Crystal  Space group  Case  Theory  Remark  Result  measured
Zn/O co-doped AlN (8.33% Zn on metal sites, 8.33% O on anion sites) constrained to the flat-layered hexagonal geometry  -  zero stress, one Al₄₄Zn₄N₄₄O₄ special quasirandom structure (SQS)  DFT (PBEsol)  not checked against measurements  lattice parameter a 3.308 angstrom; unit-cell parameter c 4.183 angstrom  -
wurtzite AlN with Zn on 37.5% of the cation sites and Mo on 12.5% of the cation sites  -  stress-free, one quasi-random Al24Zn18Mo6N48 cell  HSE06 hybrid DFT  not checked against measurements; only r2SCAN+rVV10 found the lowest electronic state; an electronic state is unsure  lattice parameter a 3.219 angstrom; unit-cell parameter c 5.108 angstrom  -
δ-Ga  R-3m  -  r2SCAN meta-GGA  -  a-axis length of the hexagonal cell 9.027 angstrom; hexagonal lattice constant c 16.955 angstrom  -
cubic Ni₆Lu₃Si₂  Im3̄m, No. 229  -  r2SCAN meta-GGA  -  lattice parameter a 8.591 angstrom  a = 8.659 Å
180° DW on (101̄0) in wurtzite-type Al₀.₈₃₃Y₀.₁₆₇N  -  inversion boundary IDB* with zigzag structure, one sample of random alloy disorder on 216 sites  r2SCAN+rVV10  -  single-domain lattice parameter a 3.224 angstrom; monodomain lattice parameter c 5.082 angstrom  -
wurtzite-type Al₀.₇₅Sc₀.₂₅N containing Zr at 6.25% of cation sites and charge-balancing cation vacancies at 2.08% of cation sites  -  (0001) film, 0% biaxial strain, one Al₃₂Sc₁₂Zr₃N₄₈ SQS  DFT (PBEsol)  not checked against measurements  lattice parameter a 3.284 angstrom; unit-cell parameter c 4.908 angstrom  -
GaN (wurtzite), La content 8.33% of cation sites  -  (0001) film, -1% biaxial strain, one Ga₄₄La₄N₄₈ SQS  DFT-LDA  not checked against measurements  lattice parameter a 3.190 angstrom; unit-cell parameter c 5.242 angstrom  -
polar orthorhombic (Pca21) ZrO₂ with Ce on 12.5% of the cation sites  -  (001) film, +2% biaxial strain, one Zr₂₈Ce₄O₆₄ SQS  DFT-LDA  not checked against measurements  lattice parameter a 5.348 angstrom; b 5.169 angstrom; unit-cell parameter c 5.020 angstrom  -
vacancy-compensated Gd-doped Pca2₁ Hf₀.₅Zr₀.₅O₂, Gd on 6.25% of cation sites and vacancies on 1.56% of O sites  -  zero stress, one Hf₁₅Zr₁₅Gd₂O₆₃ special quasirandom structure (SQS)  r2SCAN+rVV10  not checked against measurements  lattice parameter a 5.269 angstrom; b 5.058 angstrom; unit-cell parameter c 5.094 angstrom  -
12-formula-unit anatase TiO₂ cell containing 2 Dy_Ti and 1 oxygen vacancy (V_O)  -  relaxed to zero stress, lowest-energy configuration sampled, SG P1, axes as in ideal anatase, a ≤ b  DFT (PBEsol)  not checked against measurements; the anatase cell is partly reconstructed  lattice parameter a 3.598 angstrom; lattice constant b 3.620 angstrom; c-axis length 10.707 angstrom; volume per formula unit 33.91 Å³; maximum deviation from 90° of the angles between lattice vectors 12.7 degrees  -
perovskite AgNbO3  -  stress-free, space group P21/c, pseudocubic axes a ≤ b ≤ c  r2SCAN+rVV10  -  lattice parameter a 3.911 angstrom; lattice constant b 3.911 angstrom; c-axis length 3.958 angstrom; volume per formula unit 60.52 Å³  -
cubic Cu₂LiGe  Fm3̄m, No. 225  -  r2SCAN meta-GGA  -  lattice parameter a 5.832 angstrom  a = 5.892 Å (diffraction)
zb-Ga₀.₇₅Sc₀.₂₅N with 4.17% of the cation sites and 4.17% of the N sites left vacant for charge compensation  -  zero stress, one Ga₃₄Sc₁₂N₄₆ special quasirandom structure (SQS)  DFT (PBEsol)  -  lattice parameter a 4.599 angstrom  -
rhombohedral TaHgS₂  R3̄m, No. 166  -  r2SCAN meta-GGA  without dispersion, so weakly bound layers or chains may lie too far apart; the lattice has imaginary phonons at 295 K in one or more functionals  a-axis length of the hexagonal cell 3.371 angstrom; hexagonal lattice constant c 27.452 angstrom  -
wurtzite AlN with 12.5% Sr and 12.5% Ge on the cation sublattice  -  zero stress, one Al₃₆Sr₆Ge₆N₄₈ special quasirandom structure (SQS)  HSE06 hybrid DFT  not checked against measurements  lattice parameter a 3.212 angstrom; unit-cell parameter c 5.147 angstrom  -
polar orthorhombic (Pca21) ZrO₂ with Ti on 6.25% of the cation sites  -  (001) film, -1% biaxial strain, one Zr₃₀Ti₂O₆₄ SQS  DFT-LDA  not checked against measurements  lattice parameter a 5.149 angstrom; b 4.945 angstrom; unit-cell parameter c 5.048 angstrom  -